First-principles data

crystal & symmetry & method & result & measured \\
\hline
Cu$_3$O$_4$Si & I-42m, No. 121 & spin-polarised G₀W₀@HSE06 (with r2SCAN+U's spin-orbit coupling added) & conduction band edge spin splitting (HSE06+G0W0 with SOC) 0.00 eV; QP band gap E$_g$ (G0W0/HSE06, with SOC) 1.40 eV; HSE06+G0W0+SOC energy of the lowest empty d level relative to the conduction band minimum 0.00 eV & - \\
LuNaO$_6$Ti$_2$(010) surface & Pmn2$_1$, No. 31 & DFT-r2SCAN & ionisation energy 6.89 eV & - \\
AgI$_4$In & I-4, No. 82 & r2SCAN+rVV10 & V/N 40.0 Å^3/atom & - \\
barium aluminum borate difluoride (BaAl(BO$_3$)F$_2$) & P6$_3$/m, No. 176 & AFQMC on cohesion (with the RPA's size correction) & AFQMC atomization energy per atom 6.16 eV atom⁻¹; relative correlation contribution to the cohesive energy 26 % & - \\
O$_5$Sr$_2$Tl$_2$ & Ima2, No. 46 & DFT-r2SCAN & theoretical energy gap 0.00 eV & - \\
D022 Ni$_3$Ta & - & DFT-r2SCAN & V/N 12.0 Å^3/atom & volume 12.26 Å³/atom (diffraction) \\
caesium hexafluoroarsenate (CsAsF$_6$) & R-3, No. 148 & DFT-r2SCAN & bulk elastic modulus 15 GPa & - \\
ZrTi2O & Cmmm & PBEsol+DMFT at 600 K with a fixed double counting, paramagnetic & charge gap of the paramagnetic DMFT solution 0.0 eV; DMFT mass enhancement 1.13; DMFT Sommerfeld coefficient C$_{el}$/T per formula unit 7.6 mJ/(mol K²); instantaneous local moment from dynamical mean-field theory 1.589 Bohr magnetons; long-time local moment from DMFT 0.11 Bohr magnetons & - \\